| crystal | space group | system | theory | remark | E_vac − E_CBM [eV] | observed |
|---|---|---|---|---|---|---|
| ordered GaSe0.5S0.5 | - | 2D slab | HSE06@PBE | doubtful | 3.26 | - |
| orthorhombic ordered CdSe0.5Te0.5 | Pmn21 | (1 0 0)-oriented surface, slab thickness = 4.4 Å | r²SCAN | - | 3.38 | - |
| Al4SiO8 | C2/m | (001) surface, 22.1 Å film | LDA | - | 4.40 | - |
| SnGeBi4Se8 | - | sheet | r²SCAN | doubtful | 5.73 | - |
| Ge2SeTe | Pmc21 | sheet, 3 layers | r²SCAN+rVV10 | doubtful: the cells may differ in a second way, such as a distortion that only some of them made, so their differences needn't come from the stated change | 3.67 | - |
| CdI2-type HfS2 | - | 2D slab, 3-layer slab | r²SCAN+rVV10 | - | 5.22 | - |
| monoclinic LaTaO4 | P2/c | (0 1 0)-oriented surface, slab thickness = 11.3 Å | vdW-DF-C09 | - | 2.92 | - |
| β-GaSe | P63/mmc | 2D slab, 2-layer slab | PBEsol+D3 | - | 3.84 | GaSe (phase not stated): electron affinity 3.35 eV |
| orthorhombic SnS | Pnma | (0 1 0)-oriented surface, slab thickness = 4.0 Å | PBEsol | - | 3.97 | SnS (Pnma): electron affinity 3.65 eV (single crystal, 300 K, XPS and IPES) |
| trigonal SnGe2 | P3m1 | (11-20)-oriented surface, 4.3 Å thick hydrogen-passivated film | PBE | - | 3.46 | - |
| sinoite (Si2N2O) | - | (0 1 0)-oriented surface, slab thickness = 5.5 Å | PBE | - | 3.73 | - |
| rhombohedral ordered Mg0.5Cd0.5Se | R3m | (11-20)-oriented surface, slab thickness = 10.8 Å | PBEsol | - | 4.12 | - |
| trigonal Sr2PH | P3m1 | (11-20)-oriented surface, slab thickness = 8.8 Å | r²SCAN+D3(BJ) | - | 1.73 | - |
| wurtzite GaAs | P63mc | (11-20) surface, 4.1 Å film | HSE06@PBE | - | 3.45 | GaAs (F-43m): electron affinity 4.07 eV (p-type) |
| monoclinic GeSi2C2Sn | Cm | (0 1 0)-oriented surface, slab thickness = 3.4 Å | vdW-DF-C09 | - | 3.71 | - |
| monoclinic ordered GaTe0.5Se0.5 | Cm | 2D slab, 2-layer slab | PBE0@PBE | doubtful | 3.25 | - |
| Na3ScCl6 | P21/c | (010) surface, 14.4 Å film | r²SCAN | - | 3.64 | - |
| monoclinic BaLa2Cl8 | C2/m | (1 0 0)-oriented surface, slab thickness = 8.4 Å | PBE+D3(BJ) | - | 3.25 | - |
| 3R-MoSe2 | R3m | 2D slab, 2-layer slab | HSE06@PBE | doubtful: the step to a band edge, which was taken from another method's bands, may not hold here | 3.63 | - |
| rhombohedral ordered AlSe0.5S0.5 | R3m | 2D slab, 1 monolayer | PBE+D3(BJ) | - | 3.94 | - |
| alpha-LiBO2 | - | (0 1 0)-oriented surface, slab thickness = 8.7 Å | r²SCAN | - | 0.73 | - |
| Pb3Sn2S2Se3 | R-3m | (11-20) surface, 4.3 Å film | PBEsol | - | 3.43 | - |
| MgBr2 | - | sheet | PBEsol | - | 3.19 | - |
| β-HfNI | - | 2D slab, 1 monolayer | PBE+D3(BJ) | - | 4.00 | - |
| BiSb3Te2Se4 | - | 2D slab | HSE06@PBE | doubtful | 4.72 | - |
| MgO | - | (0 0 1)-oriented surface, slab thickness = 17.0 Å | PBEsol+D3(BJ) | - | 1.63 | MgO (Fm-3m): electron affinity 1 eV |
| K2Be2AsP | P-6m2 | (11-20) surface, 3.8 Å film | PBEsol | - | 1.86 | - |
| orthorhombic Ta2O5 | Cmmm | (0 1 0)-oriented surface, slab thickness = 19.7 Å | HSE06@PBE | - | 3.98 | Ta2O5 (phase not stated): electron affinity 3.3 eV |
| monoclinic BiSbS3 | Cm | 2D slab, 2-layer slab | HSE06@PBE | - | 4.84 | - |
| GaP | - | (1 1 0)-oriented surface, slab thickness = 5.8 Å | PBEsol | - | 5.00 | electron affinity 3.74 eV ((110) face, photoemission ionisation energy less the band gap) |
| trigonal Ga2BSbAs2 | P3m1 | (11-20)-oriented surface, slab thickness = 7.8 Å | r²SCAN | - | 4.17 | - |
| baddeleyite-type TaNO | - | (0 0 1)-oriented surface, slab thickness = 5.1 Å | PBE0@PBE | - | 4.08 | - |